Simulation summary

cesium antimony bromide [P-3m1] was studied in rVV10, where its formation energy per atom equals -1.22 eV/atom.
AuHf2 [I4/mmm] was studied in PET-MAD (a learned potential that was trained on r2SCAN), at its own relaxed structure and not DFT's, where its formation energy per atom equals -0.45 eV/atom.
ZrSiS [P4/nmm] was studied in BEEF-vdW, where its formation energy per atom equals -1.21 eV/atom.
Within DFT (LDA), Mg3Cd [P63/mmc] is found to have a formation energy per atom of -0.09 eV/atom. Measurements on it find a formation enthalpy of -22.6 kJ/mol for Mg3Cd (298 K).
CsLu7Se11 [Cmce] was studied in LAK, where its formation energy per atom equals -1.99 eV/atom.
Within r2SCAN0, CeRu4P12 [Im-3] is found to have a formation energy per atom of -0.92 eV/atom.
Within HSE06+D3, Ge3Lu5 [P63/mcm] is found to have a formation energy per atom of -0.95 eV/atom. When it is measured, the formation enthalpy is -745 kJ/mol (give or take 0.023, at 298 K).
Within DFT-r2SCAN, GdPd3 [Pm-3m] is found to have a formation energy per atom of -0.85 eV/atom. Measurements on it find a formation enthalpy of -319 kJ/mol, or -0.826 eV/atom (powder, direct synthesis calorimetry).
CeIr2 [Fd-3m] was studied in r2SCANh, where its formation energy per atom equals -0.89 eV/atom.
orthorhombic calcium metagermanate perovskite was studied in rev-vdW-DF2, where its formation energy per atom equals -2.42 eV/atom. As measured, CaGeO3 (P-1) has a formation enthalpy of -1280 kJ/mol, or -2.66 eV/atom (298 K, thermochemical tables).
ThSi [Pnma] was studied in r2SCANh, where its formation energy per atom equals -0.77 eV/atom. In the lab, it shows a formation enthalpy of -0.653 eV/atom (298 K).
Within revTPSS, epsilon-iron monosilicide [P213] is found to have a formation energy per atom of -0.63 eV/atom. In experiments on FeSi (P213), the formation enthalpy is -18.8 kcal/mol (293 K, aluminium solution calorimetry).